Experiment gives Sr2CaWO6 (P21/c) at ambient pressure a band gap of 3.6 eV (powder, diffuse reflectance). Within HSE06@PBE, cubic double perovskite Sr2CaWO6 (under 4 GPa) is found to have a computed band gap of 4.71 eV.

Experimentally, MoSSe (P3m1) has an optical gap of 1.68 eV (film, 1 layer, photoluminescence). Within LDA (VWN), MoSSe [P6_3mc] is found to have a computed band gap of 0.61 eV.

Within DFT-PBEsol, ordered Ga0.5Al0.5N [R3m] (+1.5% axial strain in the [11-20] direction) is found to have a computed band gap of 2.57 eV.

MgSnSi2O7 [C2] was studied in HSE06@PBE, where its computed band gap equals 5.09 eV.